{"formula": "MoTe₄Br", "sg": "P-1", "case": "substitutional Cl impurity at the Te site (ClTe) (site 3 of 4), 1 out of 16", "xc": "r2SCAN+rVV10", "largest spin moment on one atom [μB]": 0.397}
{"formula": "CdCl2-type NiCl₂", "sg": "R-3m", "case": "two-dimensional crystal, N = 3 layers", "xc": "DFT (LDA)", "largest spin moment on one atom [μB]": 1.390}
{"formula": "AlFe₂Mn", "sg": "Immm", "case": "+0.75% biaxial strain in the (100) plane ({110} of the parent cubic lattice)", "xc": "DFT (r2SCAN)", "remark": "doubtful: the moment doesn't fit the electron count, so bands are partly filled on this k-mesh", "largest spin moment on one atom [μB]": 3.248}
{"formula": "Ti₂Cl₃Br₃", "sg": "R3", "case": "two-dimensional crystal, N = 2 layers", "xc": "r2SCAN+D3(BJ)-ATM", "largest spin moment on one atom [μB]": 0.816}
{"formula": "L12 PdFe₃", "sg": "Pm-3m", "case": "(111) facet, 6.5 Å thin film", "xc": "DFT (PBE)", "remark": "doubtful: differences from other cells or methods may come from unequal k-meshes, smearings or other settings", "largest spin moment on one atom [μB]": 2.924}
{"formula": "VOCl", "sg": "Pmmn", "experiment": "ordered moment = 1.3 μB (for V, roughly, at 2 K, by neutron diffraction, on a powder)", "xc": "r2SCAN+rVV10", "largest spin moment on one atom [μB]": 1.510}
{"formula": "CoBa₂O₄", "sg": "Pnma", "experiment": "CoBa2O4 (monoclinic, P21/c): ordered moment = 2.69 μB (single crystal, for Co, 5 K, single-crystal neutron diffraction)", "xc": "LDA+U", "remark": "not the ground state", "largest spin moment on one atom [μB]": 3.051}
{"formula": "ReCrO₄", "sg": "P-43m", "experiment": "ReCrO4 (C2/m): ordered moment = 1.91 μB (for Cr, 2 K, neutron powder diffraction)", "xc": "LDA+U", "largest spin moment on one atom [μB]": 3.964}
{"formula": "VHf₂NbO₈", "sg": "C222", "xc": "PBE+U", "largest spin moment on one atom [μB]": 1.839}
{"formula": "ilmenite TiNiO₃", "sg": "R-3", "experiment": "ordered moment = 2.25 μB (powder, for Ni, neutron diffraction)", "xc": "r2SCAN+rVV10", "largest spin moment on one atom [μB]": 1.623}
{"formula": "TiVO4", "sg": "Cmmm", "case": "(100) surface, 6.4 Å film", "xc": "DFT (LDA)", "remark": "doubtful: differences from other cells or methods may come from unequal k-meshes, smearings or other settings", "largest spin moment on one atom [μB]": 0.603}
{"formula": "V₃TiO₈", "sg": "Cm", "xc": "HSE03", "largest spin moment on one atom [μB]": 0.778}
{"formula": "FeKSe₂", "sg": "C2/c", "experiment": "ordered moment = 3 μB (for Fe, moment perpendicular to chain)", "xc": "LDA+U", "largest spin moment on one atom [μB]": 3.556}
{"formula": "FeSr₂O₃Cl", "sg": "P4/nmm", "experiment": "ordered moment = 3.929 μB (for Fe, 4 K, neutron powder diffraction)", "xc": "HSEsol", "remark": "not the ground state", "largest spin moment on one atom [μB]": 3.868}
{"formula": "InAlAsP", "sg": "Pmm2", "case": "neutral As vacancy, 32-atom cell", "xc": "DFT (PBEsol)", "largest spin moment on one atom [μB]": 0.055}
{"formula": "D03 CoFe₃", "sg": "Fm-3m", "case": "(110) facet, 6.0 Å thin film", "xc": "DFT (PBE)", "largest spin moment on one atom [μB]": 2.738}
{"formula": "CaMnO3", "sg": "Pnma", "case": "(100) surface, 7.9 Å film", "xc": "DFT (PBEsol)", "remark": "not the ground state", "largest spin moment on one atom [μB]": 2.260}
{"formula": "RbCs₅Cl₆", "sg": "P-3m1", "case": "substitutional O impurity at the Cl site (OCl) (site 3 of 3), 1 out of 18", "xc": "DFT (PBEsol)", "remark": "doubtful", "largest spin moment on one atom [μB]": 0.953}
{"formula": "rutile CrO₂", "case": "(001) facet, 7.3 Å thin film", "xc": "WC", "largest spin moment on one atom [μB]": 2.690}
{"formula": "Bi₂Sb₂SeTe₅", "case": "neutral vacant Te site (VTe) (site 3 of 5) in a sheet, 20-atom simulation cell", "xc": "hybrid DFT (HSE06)", "largest spin moment on one atom [μB]": 0.000}
{"formula": "ramsdellite MnO₂", "experiment": "MnO2 (P42/mnm): ordered moment = 2.34 μB (for Mn)", "xc": "DFT (PBE)", "remark": "not the ground state", "largest spin moment on one atom [μB]": 2.465}
{"formula": "CuCdSn2O6", "sg": "R3", "xc": "hybrid DFT (HSE06)", "largest spin moment on one atom [μB]": 0.676}
{"formula": "CrCaF₄", "sg": "I4/mcm", "xc": "DFT (PBEsol)", "largest spin moment on one atom [μB]": 3.425}
{"formula": "InSc₂N₃", "sg": "P-3m1", "case": "neutral vacant In site (VIn), 48-atom simulation cell", "xc": "DFT (PBEsol)", "largest spin moment on one atom [μB]": 0.114}
{"formula": "AlLuO₃", "sg": "R3m", "case": "substitutional Zn impurity at the Lu site (ZnLu), 1 out of 7", "xc": "DFT (PBE)", "largest spin moment on one atom [μB]": 0.145}
{"formula": "SnGeS₄", "sg": "I4₁/a", "case": "substitutional Sb impurity at the Ge site (SbGe), 1 out of 10", "xc": "DFT (r2SCAN)", "largest spin moment on one atom [μB]": 0.142}
{"formula": "rhombohedral CrBr₃", "case": "two-dimensional crystal, N = 2 layers", "xc": "DFT (LDA)", "largest spin moment on one atom [μB]": 3.173}
{"formula": "VCrBr6", "case": "sheet", "xc": "DFT (r2SCAN)", "largest spin moment on one atom [μB]": 3.080}
{"formula": "α-FeNaO₂", "sg": "R-3m", "experiment": "FeNaO2 (β, Pna21): ordered moment = 4.2 μB (for Fe, 290 K)", "xc": "DFT (r2SCAN)", "remark": "not the ground state", "largest spin moment on one atom [μB]": 3.972}
{"formula": "C", "sg": "Fmmm", "case": "neutral native C interstitial (Cᵢ), 24-atom simulation cell", "xc": "r2SCAN+rVV10", "largest spin moment on one atom [μB]": 0.189}
{"formula": "Ge₃Si₃N₈", "sg": "C2", "case": "substitutional O impurity at the N site (ON) (site 1 of 4), 6.25% O substitution", "xc": "DFT (PBE)", "largest spin moment on one atom [μB]": 0.215}
{"formula": "Cs2NaFeF6", "sg": "Fm-3m", "case": "(110) surface, 9.2 Å film", "xc": "LDA+U", "largest spin moment on one atom [μB]": 4.251}